| crystal | space group | system | method | remark | result | measured |
|---|---|---|---|---|---|---|
| RuCo$_{4}$Mn | Amm2, no. 38 | - | r²SCAN | doubtful: it includes the strain energy of another functional's geometry | formation energy 0.27 eV atom⁻¹ | - |
| Mo$_{6}$WTa$_{5}$ | Immm, no. 71 | - | EAM (force field) | - | bulk modulus K 230 GPa | - |
| corundum-type V$_{2}$O$_{3}$ | R$\bar{3}$c, no. 167 | Mg-for-vanadium substitution, 1 in 16 | HSE | doubtful: the cells may be in different spin or electronic states, so their differences needn't come from the stated change | cell spin magnetic moment 27 Bohr magnetons | - |
| Al$_{3}$Ni | Pnma, no. 62 | Cd-for-Al substitution (3-fold site), 1 in 24 | r²SCAN | - | unit cell dimension a 6.640 Å; lattice parameter b 7.330 Å; lattice constant c 4.769 Å; avg. dopant–NN distance (3 neighbors) 2.569 Å; change in cell volume per atom 1.331 % | - |
| Pd$_{5}$V | Cmmm, no. 65 | (010) surface plane, 11.4 Å film | r²SCAN | - | net magnetization 0.20 μB per atom | - |
| In$_{2}$AuBaGe | I4mm, no. 107 | Cd-for-In substitution, 1 in 10 | PET-OMat-S (machine-learned potential) | - | energy of substitution 0.09 eV | - |
| Zn$_{4}$Cd$_{2}$SeTe$_{5}$ | P3m1, no. 156 | neutral Cd-site vacancy (site 1 of 2), 36-atom cell, from the pure elements | GGA-PBEsol | - | formation energy E$_{f}$ 1.81 eV | - |
| CrInO$_{2}$ | R$\bar{3}$m, no. 166 | Mg-for-Cr substitution, 1 in 7 | GGA-PBEsol | doubtful: the moment doesn't fit the electron count, so bands are partly filled on this k-mesh | density of states within about 0.4 eV of the Fermi energy 0.365 states/eV per atom; spin polarization near the Fermi level 80.29 %; cell spin magnetic moment 16.87 Bohr magnetons; largest single-site spin moment (m$_{max}$) 2.379 Bohr magnetons | - |
| CuTiZr | P4/nmm, no. 129 | - | r²SCAN | - | density of states within about 0.4 eV of the Fermi energy 0.845 states/eV per atom; Voigt–Reuss–Hill shear modulus 39.88 GPa; Hill-averaged Young's modulus 107.5 GPa; elastic modulus C$_{11}$ 144.1 GPa; elastic modulus C$_{12}$ 108.7 GPa; elastic modulus C$_{13}$ 85.60 GPa | - |
| Ni$_{2}$Ge | P$\bar{6}$2m, no. 189 | Zn-for-Ge substitution (site 1 of 2), 1 in 9 | HSE | doubtful: it relaxed to a cell whose proportions differ from the given one's by over 8% | energy of substitution 1.53 eV | - |
| Ta$_{2}$Ti$_{3}$Ge$_{3}$ | P6$_{3}$/mcm, no. 193 | neutral interstitial C atom, 32-atom cell, from the pure elements | TM | doubtful: it includes the strain energy of another functional's geometry | formation energy E$_{f}$ -2.30 eV | - |
| BiSnLa$_{6}$ | P4/mmm, no. 123 | neutral Bi-on-La antisite (next to 2 Bi, 8 La and 2 Sn), 32-atom cell, from the pure elements | r²SCAN | - | formation energy E$_{f}$ -1.10 eV | - |
| ZrRhAs | P-62m | (10-10) surface, 5.7 Å film | HSEsol | doubtful: the cells may differ in a second way, such as a distortion that only some of them made, so their differences needn't come from the stated change | work function φ 3.64 eV | - |
| GeO$_{2}$ | Pna2$_{1}$, no. 33 | neutral O interstitial, 24-atom cell | TASK | - | calculated largest energy gap near the Fermi level 4.434 eV; calculated gap between the highest occupied and lowest unoccupied levels 4.434 eV | undoped GeO2 (rutile, P42/mnm): band gap = 4.68 eV |
| Pd$_{2}$SeS$_{3}$ | Pc, no. 7 | free-standing 2D crystal, 3 layers | r2SCAN+rVV10 | - | electron affinity χ 4.77 eV | - |
| CuZnP2O7 | C2 | As substituting for O (site 1 of 4), 1 in 28 | GGA-PBEsol | - | cell spin magnetic moment 2.981 Bohr magnetons; largest single-site spin moment (m$_{max}$) 0.641 Bohr magnetons | - |
| ZnIn2 | Fm-3m | neutral O interstitial, 24-atom cell, Zn-rich | HSE | doubtful: it includes the strain energy of another functional's geometry | formation energy E$_{f}$ -1.07 eV | - |
| Cr$_{2}$SrK$_{2}$O$_{8}$ | R$\bar{3}$m, no. 166 | - | r²SCAN | - | unit cell dimension a 5.641 Å; lattice constant c 21.06 Å | a = 5.678, c = 21.027 Å (298 K, powder X-ray diffraction) |
| Ga$_{12}$Mg | Im$\bar{3}$, no. 204 | (001) surface plane, 3.9 Å film | mTASK | - | calculated E$_{g}$ 0.00 eV | - |
| HfCo2Al5 | I4/mmm | (100) surface, 5.9 Å film | r²SCAN | - | calculated E$_{g}$ 0.00 eV | - |
| AlTi$_{2}$C | R$\bar{3}$m, no. 166 | neutral Ti-on-Al antisite, 28-atom cell, from the pure elements | r2SCAN+D3(BJ)-ATM | - | formation energy E$_{f}$ 1.09 eV | - |
| CuAu$_{8}$ | I4/mmm, no. 139 | neutral interstitial O atom, 27-atom cell | HSE | - | density of states within about 0.4 eV of the Fermi energy 0.204 states/eV per atom | - |
| TiHf$_{2}$Mg$_{3}$N$_{6}$ | - | (100)-oriented slab, about 13 Å thick (on the ordered crystal's own axes), with Zn for the outermost Mg | HISS | - | calculated lowest direct bandgap 2.621 eV | - |
| Si8Ge3Sn5 | P1 | Pb substituting for Sn (next to 1 Ge and 3 Si), 1 in 10 | B3LYP | - | calculated largest energy gap near the Fermi level 0.769 eV; calculated gap between the highest occupied and lowest unoccupied levels 0.769 eV | - |